Calculated properties

r2SCAN gives HfAgF6 (Fm-3m) a lattice constant a of 8.366 Å, a density of 4.542 g/cm³ and a mean distance to the nearest neighbour of 2.012 Å.
r2SCAN gives Hg3Zn3SSe5 (P3m1) a lattice constant a of 4.138 Å, a lattice constant c of 20.66 Å, a density of 6.638 g/cm³, a mean distance to the nearest neighbour of 2.511 Å, a shortest distance from Zn to its first shell of neighbours of 2.450 Å and a longest distance from Zn to its first shell of neighbours of 2.510 Å.
r2SCAN predicts that orthorhombic Cu2ZnTiS2Se2 (Fmm2, orthorhombic) has a lattice constant a of 7.745 Å, a lattice constant b of 7.769 Å, a lattice constant c of 10.80 Å, a density of 4.727 g/cm³ and a mean distance to the nearest neighbour of 2.320 Å.
HSE06 gives triclinic Cu4Hg2SiGeS4Se4 (P1, triclinic) (under an applied pressure of 2 GPa) a lattice constant a of 6.607 Å, a lattice constant b of 6.664 Å, a lattice constant c of 7.905 Å, a density of 5.987 g/cm³, a mean distance to the nearest neighbour of 2.288 Å and a shortest distance from Ge to its first shell of neighbours of 2.226 Å.
r2SCAN predicts that VCr (Imma) has a lattice constant a of 2.895 Å, a lattice constant b of 4.019 Å, a lattice constant c of 8.375 Å, a density of 7.015 g/cm³ and a mean distance to the nearest neighbour of 2.472 Å.
r2SCAN predicts that cubic IrAl2 (Fm-3m, cubic) has a lattice constant a of 5.851 Å, a density of 8.165 g/cm³, a mean distance to the nearest neighbour of 2.533 Å, a shortest distance from Al to its first shell of neighbours of 2.533 Å and a longest distance from Al to its first shell of neighbours of 2.533 Å.
PBEsol predicts that C15b Laves phase CaMgNi4 has a lattice constant a of 6.907 Å, a density of 6.031 g/cm³ and a mean distance to the nearest neighbour of 2.573 Å.
r2SCAN gives orthorhombic Zr6MnAu (Fmmm, orthorhombic) a lattice constant a of 6.572 Å, a lattice constant b of 6.575 Å, a lattice constant c of 15.27 Å, a density of 8.046 g/cm³ and a mean distance to the nearest neighbour of 2.931 Å.
PBEsol gives rhombohedral Sr3Bi2 (R-3c, rhombohedral) a lattice constant a of 8.492 Å, a lattice constant c of 21.50 Å, a density of 5.052 g/cm³ and a mean distance to the nearest neighbour of 3.288 Å.
r2SCAN+D3(BJ) predicts that monoclinic Hg2SO4 (P2/c, monoclinic) (uniaxial [010] strain of -1.6%) has a lattice constant a of 6.347 Å, a lattice constant b of 4.324 Å, a lattice constant c of 8.431 Å, a density of 7.143 g/cm³, a mean distance to the nearest neighbour of 1.688 Å and a shortest distance from S to its first shell of neighbours of 1.457 Å. Measurements on Hg2SO4 (P2/c) find a = 6.28, b = 4.427, c = 8.367 Å (X-ray diffraction, on the paper's own axes).
r2SCAN predicts that TaTiNbW4Cr (Cm) has a lattice constant a of 7.792 Å, a lattice constant b of 4.492 Å, a lattice constant c of 7.692 Å, a density of 14.53 g/cm³ and a mean distance to the nearest neighbour of 2.641 Å.
r2SCAN predicts that orthorhombic TaSb2PO10 (Fmmm, orthorhombic) (under an applied pressure of 8 GPa) has a lattice constant a of 6.764 Å, a lattice constant b of 7.353 Å, a lattice constant c of 12.09 Å, a density of 6.798 g/cm³, a mean distance to the nearest neighbour of 1.784 Å and a mean distance from the Sb site to its 6 nearest neighbours of 1.914 Å.
PBEsol gives CaEuFe4Si4 (Cmmm) a lattice constant a of 5.528 Å, a lattice constant b of 9.794 Å, a lattice constant c of 5.525 Å, a density of 5.859 g/cm³, a mean distance to the nearest neighbour of 2.416 Å and a shortest distance from Fe to its first shell of neighbours of 2.256 Å.
r2SCAN+D3(BJ) predicts that rhombohedral NbS2 (R3m, rhombohedral) has a lattice constant a of 3.347 Å, a lattice constant c of 35.39 Å, a density of 4.555 g/cm³, a mean distance to the nearest neighbour of 2.469 Å and a shortest distance from Nb to another atom of 2.466 Å. Experimentally, NbS2 (phase not stated) has a density of 4.4 g/cm³.
HSE06 gives Sn3Ge2SiN8 (R3m) (+0.5% uniaxial strain along [1-100]) a lattice constant a of 6.055 Å, a lattice constant c of 14.75 Å, a density of 6.845 g/cm³, a mean distance to the nearest neighbour of 1.925 Å, a shortest distance from Si to its first shell of neighbours of 1.781 Å and a longest distance from Si to its first shell of neighbours of 1.852 Å.
r2SCAN+D3(BJ) predicts that C26H18Se2 (P-1) has a lattice constant a of 9.830 Å, a lattice constant b of 10.31 Å, a lattice constant c of 11.18 Å, a density of 1.696 g/cm³, a mean distance to the nearest neighbour of 1.172 Å and a shortest distance from Se to its first shell of neighbours of 1.915 Å. As measured, it has a = 10.598, b = 11.575, c = 9.947 Å (single crystal, 292.2 K, single-crystal X-ray diffraction, on the paper's own axes).
r2SCAN predicts that rhombohedral PdNi5Te6Se2 (R3m, rhombohedral) has a lattice constant a of 7.429 Å, a lattice constant c of 18.60 Å, a density of 7.416 g/cm³, a mean distance to the nearest neighbour of 2.465 Å, a shortest distance from Pd to its first shell of neighbours of 2.448 Å and a longest distance from Pd to its first shell of neighbours of 2.576 Å.
r2SCAN+rVV10 predicts that monoclinic SnVPt2Se8 (P2/m, monoclinic) has a lattice constant a of 6.478 Å, a lattice constant b of 3.704 Å, a lattice constant c of 11.16 Å, a density of 7.388 g/cm³, a mean distance to the nearest neighbour of 2.535 Å and a β of the conventional cell of 90.17 °.
r2SCAN predicts that hexagonal TaWIr6 (P-6m2, hexagonal) ((0001) biaxial strain, ε = +2%) has a lattice constant a of 5.651 Å, a lattice constant c of 4.373 Å, a density of 20.84 g/cm³, a mean distance to the nearest neighbour of 2.724 Å, a shortest distance from Ta to its first shell of neighbours of 2.748 Å and a longest distance from Ta to its first shell of neighbours of 2.826 Å.
HSE06 predicts that hexagonal Mg2LaZnP3 (P6_3/mmc, hexagonal) has a lattice constant a of 4.135 Å, a lattice constant c of 21.42 Å, a density of 3.620 g/cm³ and a mean distance to the nearest neighbour of 2.574 Å.
r2SCAN predicts that LaNi7O12 (Im-3) (at 9 GPa) has a lattice constant a of 7.120 Å, a density of 6.826 g/cm³, a mean distance to the nearest neighbour of 1.892 Å, a shortest distance from La to its first shell of neighbours of 2.572 Å, a longest distance from La to its first shell of neighbours of 2.572 Å and a change in volume of -3.688 %.
r2SCAN predicts that V2Cr2C3 (C2/m) has a lattice constant a of 9.637 Å, a lattice constant b of 2.896 Å, a lattice constant c of 5.026 Å, a density of 5.902 g/cm³, a mean distance to the nearest neighbour of 1.966 Å and a β of the conventional cell of 104.0 °.
r2SCAN+D3(BJ) gives monoclinic C6H4BClF3NO2 (C2/c, monoclinic) a lattice constant a of 23.35 Å, a lattice constant b of 7.736 Å, a lattice constant c of 9.311 Å, a density of 1.786 g/cm³, a mean distance to the nearest neighbour of 1.232 Å and a β of the conventional cell of 94.63 °.
HSE06+D3 predicts that C12H10Cl2HgN2O4 (P-1) (-3% biaxial strain in the (001) plane) has a lattice constant a of 3.742 Å, a lattice constant b of 6.175 Å, a lattice constant c of 15.08 Å, a density of 2.541 g/cm³, a mean distance to the nearest neighbour of 1.256 Å and a shortest distance from Hg to its first shell of neighbours of 2.398 Å. When C12H10Cl2HgN2O4 (P-1) is measured, a = 3.83, b = 6.563, c = 14.583 Å (single crystal, 298 K, single-crystal X-ray diffraction, on the paper's own axes).
r2SCAN gives tetragonal Cu2CdO4 (I4_1/a, tetragonal) a lattice constant a of 5.662 Å, a lattice constant c of 9.389 Å, a density of 6.698 g/cm³ and a mean distance to the nearest neighbour of 1.914 Å.
PBEsol predicts that cubic Na3SbSe4 has a lattice constant a of 7.398 Å, a density of 4.155 g/cm³, a mean distance to the nearest neighbour of 2.706 Å, a shortest distance from Na to its first shell of neighbours of 3.043 Å and a longest distance from Na to its first shell of neighbours of 3.043 Å. Measurements on Na3SbSe4 (I-43m) find a = 7.48 Å (powder XRD).
r2SCAN predicts that Cd2Mg3S3Se2 (Imm2) (-0.8% biaxial strain in the (010) plane) has a lattice constant a of 4.110 Å, a lattice constant b of 4.190 Å, a lattice constant c of 28.82 Å, a density of 3.692 g/cm³, a mean distance to the nearest neighbour of 2.491 Å and a shortest distance from Cd to its first shell of neighbours of 2.552 Å.
PBEsol predicts that orthorhombic Ni3Zn3Ga2 (Pmmm, orthorhombic) has a lattice constant a of 3.777 Å, a lattice constant b of 3.816 Å, a lattice constant c of 6.807 Å, a density of 8.659 g/cm³ and a mean distance to the nearest neighbour of 2.509 Å.
r2SCAN predicts that tetragonal Ag6SnSO8 (I4_1/amd, tetragonal) ((110) biaxial strain, ε = +1%) has a lattice constant a of 7.072 Å, a lattice constant c of 18.77 Å, a density of 6.555 g/cm³, a mean distance to the nearest neighbour of 1.917 Å, a shortest distance from S to its first shell of neighbours of 1.484 Å and a longest distance from S to its first shell of neighbours of 1.484 Å.
PBEsol predicts that monoclinic Fe3CoMn2 (C2/m, monoclinic) ((001) biaxial strain, ε = -1.6%) (remark: doubtful) has a lattice constant a of 7.670 Å, a lattice constant b of 3.380 Å, a lattice constant c of 4.933 Å, a density of 9.184 g/cm³, a mean distance to the nearest neighbour of 2.407 Å and a shortest distance from Fe to its first shell of neighbours of 2.404 Å.
HSE06+D3 gives rhombohedral La2PbI2 (R-3m, rhombohedral) a lattice constant a of 4.653 Å, a lattice constant c of 32.74 Å, a density of 5.995 g/cm³, a mean distance to the nearest neighbour of 3.263 Å, a shortest distance from La to its first shell of neighbours of 3.229 Å and a longest distance from La to its first shell of neighbours of 3.314 Å.
HSE06+D3 gives orthorhombic SO2 (Aea2, orthorhombic) (under an applied pressure of 0.5 GPa) a lattice constant a of 5.997 Å, a lattice constant b of 5.855 Å, a lattice constant c of 6.110 Å, a density of 1.983 g/cm³, a mean distance to the nearest neighbour of 1.423 Å and a shortest distance from S to its first shell of neighbours of 1.423 Å. Experimentally, SO2 (Aea2) has a = 6.07, b = 5.94, c = 6.14 Å (143 K, diffraction, on the paper's own axes). Experimentally, SO2 (phase not stated) at ambient pressure has a density of 1.928 g/cm³ (82 K).